{"formula": "SnPtSe4", "sg": "P2_1/m, No. 11", "xc": "HSE06@PBE", "remark": "doubtful: the step to a band edge, which was taken from another method's bands, may not hold here", "calculated band gap [eV]": 0.21}
{"formula": "MgZn3O4", "sg": "P3m1, No. 156", "case": "Li_{i}^0, 32-atom cell", "xc": "rSCAN", "calculated widest gap near the Fermi level [eV]": 1.491, "calculated gap between filled and empty levels [eV]": 0.000, "experimental value": "Mg0.25Zn0.75O (alloy, wurtzite, P63mc): band gap 3.8 eV (film, 300 K, optical absorption)"}
{"formula": "MgZn5O6", "sg": "Cm, No. 8", "case": "Fe_{Zn} (site 3 of 5), 6.67% Fe", "xc": "DFT (r2SCAN)", "remark": "doubtful: the moment doesn't fit the electron count, so bands are partly filled on this k-mesh", "net spin moment of the cell [μB]": 4.262, "largest spin moment on one atom [μB]": 3.366}
{"formula": "Li3In2", "sg": "R-3m, No. 166", "xc": "DFT (PBE)", "volume [Å³/atom]": 19.3, "experimental value": "volume 19.18 Å³/atom (diffraction)"}
{"formula": "Heusler MnNi2Sb", "case": "(110) surface, 6.3 Å film", "xc": "DFT (r2SCAN)", "density of states within about 0.2 eV of the Fermi level [states/eV per atom]": 0.687, "spin polarisation near the Fermi level [%]": -19.21, "largest spin moment on one atom [μB]": 4.073}
{"formula": "alpha-molybdenum disilicide", "sg": "I4/mmm, No. 139", "xc": "SevenNet-l3i5 (machine-learned potential)", "formation energy [eV/atom]": -0.51, "experimental value": "formation enthalpy -130 kJ/mol"}
{"formula": "MoReS4", "sg": "Cm, No. 8", "case": "freestanding sheet, 1 layer", "xc": "DFT (PBE)", "density of states within about 0.2 eV of the Fermi level [states/eV per atom]": 0.510}
{"formula": "delta-Pd2Al3", "case": "Au_{Pd}, 1 in 12", "xc": "DFT (PBE)", "lattice constant a [Å]": 4.247, "lattice constant c [Å]": 5.238, "mean distance from the doped site to its 11 nearest neighbours [Å]": 2.767, "change in volume per atom [%]": 0.711}
{"formula": "K4HfCS6", "sg": "Imm2, No. 44", "case": "(010) surface, 5.7 Å film", "xc": "HSE06@PBE", "calculated band gap [eV]": 2.90}
{"formula": "ε-iron", "case": "(10-10) surface, 4.3 Å film", "xc": "EAM (force field)", "remark": "doubtful: this method may have relaxed the cell to another structure than the given one", "surface energy [J/m2]": 1.40, "experimental value": "Fe (α (bcc), Im-3m): mean surface energy 2.2 J/m²"}
{"formula": "Sr2SnPbO6", "sg": "Fm-3m, No. 225", "xc": "MACE-MPA-0 (machine-learned potential)", "shear modulus (Hill average) [GPa]": 39.25, "Young's modulus (Hill average) [GPa]": 106.9, "elastic constant C11 [GPa]": 250.9, "elastic constant C12 [GPa]": 68.37, "elastic constant C44 [GPa]": 20.49, "highest zone-centre vibration of the computed cell [cm⁻¹]": 746.0}
{"formula": "In2Si25C27", "sg": "Imm2, No. 44", "case": "middle pair", "xc": "SevenNet-l3i5 (machine-learned potential)", "interaction energy of the pair (negative for attraction) [eV]": -0.176}
{"formula": "Cr2SbTe", "sg": "P-6m2, No. 187", "case": "(11-20) surface, 6.0 Å film", "xc": "DFT (PBEsol)", "work function [eV]": 4.43}
{"formula": "PdSn4", "sg": "Ccce, No. 68", "xc": "WC", "remark": "doubtful: it includes the strain energy of another functional's geometry", "formation energy [eV/atom]": -0.27, "experimental value": "formation enthalpy -135 kJ/mol"}
{"formula": "Ba2OS", "sg": "R-3m, No. 166", "case": "(11-20) surface, 8.3 Å film", "xc": "optB86b-vdW", "remark": "doubtful: it includes the strain energy of another functional's geometry", "surface energy [J/m2]": 0.60}
{"formula": "Pd3B", "sg": "Pnma", "xc": "DFT (PBEsol)", "lattice constant a [Å]": 5.456, "lattice constant b [Å]": 7.541, "lattice constant c [Å]": 4.827, "density [g/cm³]": 11.04, "mean distance to the nearest neighbour [Å]": 2.149, "shortest distance between two atoms [Å]": 2.141, "experimental value": "a = 5.464, b = 7.563, c = 4.851 Å (polycrystal, 293 K, Guinier powder X-ray diffraction, on the paper's own axes), density 10.925 g/cm³ (X-ray)"}
{"formula": "TiMoN2", "sg": "P-6m2, No. 187", "case": "(11-20) surface, 7.1 Å film", "xc": "DFT (PBE)", "work function [eV]": 3.97}
{"formula": "AuCu3Sn4", "sg": "P-3m1, No. 164", "xc": "MACE-MPA-0 (machine-learned potential)", "bulk modulus [GPa]": 71}
{"formula": "Mg3ZnS4", "sg": "P-43m, No. 215", "xc": "DFT (PBEsol)", "formation energy [eV/atom]": -1.26}
{"formula": "MgCr2O4 (magnesium chromite)", "sg": "I4_1/amd, No. 141", "case": "N_{O}, 1 in 16", "xc": "DFT (r2SCAN)", "net spin moment of the cell [μB]": 1, "largest spin moment on one atom [μB]": 2.414}
{"formula": "RbGeCl3 (rubidium germanium chloride)", "sg": "P2_1/m, No. 11", "case": "(100) surface, 21.9 Å film", "xc": "DFT (PBEsol)", "surface energy [J/m2]": 0.12}
{"formula": "Sn2SiGe3", "sg": "Cm, No. 8", "case": "(010) surface, 4.2 Å film, hydrogen-capped", "xc": "DFT (PBEsol)", "surface energy relative to the bulk and H2 molecules [J/m²]": 0.340}
{"formula": "HfNb2Mo3N6", "sg": "P-6m2, No. 187", "case": "C_{N} (site 1 of 3), 4.17% C", "xc": "DFT (r2SCAN)", "lattice constant a [Å]": 2.950, "lattice constant c [Å]": 16.70, "mean distance from the doped site to its 6 nearest neighbours [Å]": 2.181, "change in volume per atom [%]": 0.022}
{"formula": "Sn2SSe3", "sg": "Pm, No. 6", "xc": "r2SCAN+rVV10", "remark": "doubtful: it includes the strain energy of another functional's geometry", "formation energy [eV/atom]": -0.48}
{"formula": "Hf2Zr2MoC5", "sg": "R-3m, No. 166", "xc": "DFT (PBE)", "density of states within about 0.4 eV of the Fermi level [states/eV per atom]": 0.239}
{"formula": "MgHgZnTe3", "sg": "Imm2, No. 44", "case": "(100) surface, 6.7 Å film", "xc": "DFT (PBE)", "electron affinity [eV]": 3.73}
{"formula": "CdFeCl4", "sg": "C2/m", "case": "sheet, 1 layer", "xc": "DFT (PBE)", "magnetic moment [μB/atom]": 0.67}
{"formula": "Ga2AlP3", "sg": "I-4m2, No. 119", "xc": "SevenNet-l3i5 (machine-learned potential)", "volume [Å³/atom]": 20.8}
{"formula": "Mg2Si", "sg": "Fm-3m", "case": "Ge substituting for Si, 1 in 8", "xc": "DFT (r2SCAN)", "lattice constant a [Å]": 6.331, "mean distance from the doped site to its 8 nearest neighbours [Å]": 2.746, "change in volume per atom [%]": 0.136}
{"formula": "Pb5S4Se", "sg": "C2/m, No. 12", "xc": "PET-OMat-S (machine-learned potential)", "bulk modulus [GPa]": 49}
{"formula": "In2GaTe2Se", "sg": "P3m1, No. 156", "case": "Pb_{In} (next to 6 Te), 12.5% Pb", "xc": "DFT (r2SCAN)", "lattice constant a [Å]": 4.280, "lattice constant c [Å]": 10.45, "mean distance from the doped site to its 6 nearest neighbours [Å]": 3.167, "change in volume per atom [%]": 1.758}
{"formula": "SnGeSi", "sg": "Imm2, No. 44", "xc": "DFT (PBEsol)", "volume [Å³/atom]": 25.2}